First-principles data

* MgZn3S3Te [P3m1]: r2SCAN meta-GGA harmonic mean of the directional hole effective masses 0.431 m_0
* KLaTe2 [R-3m]: r2SCAN+D4 enthalpy of formation -1.75 eV per atom
* InSiO3 [P-31m]: DFT-LDA elastic Debye temperature θD 483.6 K
* AuNiO2 [P63/mmc]: HSE06 hybrid DFT net spin moment 0.25 Bohr magnetons per atom
* Ni2SeO [Fmmm]: DFT (PBEsol) enthalpy of formation -0.27 eV per atom
* V6ZnSb [Pm-3]: DFT (PBEsol) (remark: without LO-TO splitting) maximum zone-center phonon frequency (no LO-TO splitting) 273 cm-1
* Ca2C4N4SeS3 [P1]: BLYP (remark: doubtful: it includes the strain energy of another functional's geometry) enthalpy of formation -0.55 eV per atom
* Li2MgBr3Cl [Amm2]: DD-RSH-CAM theoretical energy gap 7.46 eV
* TiAg [P-6m2], 3 + 3 superlattice: DFT (PBEsol) bulk resistivity × MFP, c direction 38.88 10⁻¹⁶ Ω m²
* Cd2AsI [I-42d]: rev-vdW-DF2 theoretical energy gap 0.52 eV
* Al: DFT (PBEsol) mean atomic volume 16.2 Å3/atom [measured: volume = 16.41 Å³/atom (diffraction)]
* Sr2H3Br [P-3m1]: BLYP bulk modulus K 32 GPa
* Ta3Mo5 [Amm2]: PET-OMat-S (machine-learned potential) bulk modulus K 229 GPa
* HfSiC2 [P63mc]: DFT (PBEsol) harmonic mean of the directional hole effective masses 0.381 m_0, G_Hill 56.60 GPa, modulus of elasticity (Hill average) 153.2 GPa, single-crystal elastic constant C11 291.5 GPa, single-crystal elastic constant C12 101.0 GPa
* Ca3Al2GaSi2TaO14 [C2]: r2SCAN meta-GGA highest Γ-point phonon frequency of the simulation cell 999.8 cm-1, Ca3Ga3Si2TaO14–Ca3Al3Si2TaO14 mixing energy (P321 endmembers as reference) 0.365 meV/atom
* Sr3Ca2Bi2O2 [P-4m2]: r2SCAN meta-GGA average electron effective mass 0.23 m_0
* Au2AlBSe4 [I-4]: HSE06 hybrid DFT theoretical energy gap 1.30 eV
* Y3ScCu4Si4 [C2/m]: PET-OMat-S (machine-learned potential) enthalpy of formation -0.66 eV per atom
* NbReS3Se [P3m1]: r2SCAN+rVV10 theoretical energy gap 0.00 eV
* Mn3Si [Pm-3n]: HISS theoretical energy gap 0.00 eV [measured: Mn3Si (Fm-3m): band gap = 0 eV (a metal, no gap)]
* A15 Mo3Ir, -2% uniaxial strain along [111]: HSE12 theoretical energy gap 0.00 eV [measured: unstrained Mo3Ir (Pm-3n): band gap = 0 eV (a metal, no gap)]
* alpha-Co [P63/mmc], +1% uniaxial strain along [1-100]: r2SCAN meta-GGA (remark: doubtful: the result may have an error that comes from the set-up or the analysis; without LO-TO splitting) maximum zone-center phonon frequency (no LO-TO splitting) 128 cm-1
* Ta3VO10 [P1]: DFT (PBEsol) polycrystalline longitudinal sound velocity 5.286 km s⁻¹, transverse sound velocity vt of the polycrystalline aggregate 2.966 km s⁻¹, elastic Debye temperature θD 435.1 K
* CaAs2S4 [R-3m]: HSE06+D3(BJ) theoretical Eg^dir 1.737 eV, harmonic mean of the directional hole effective masses 0.971 m_0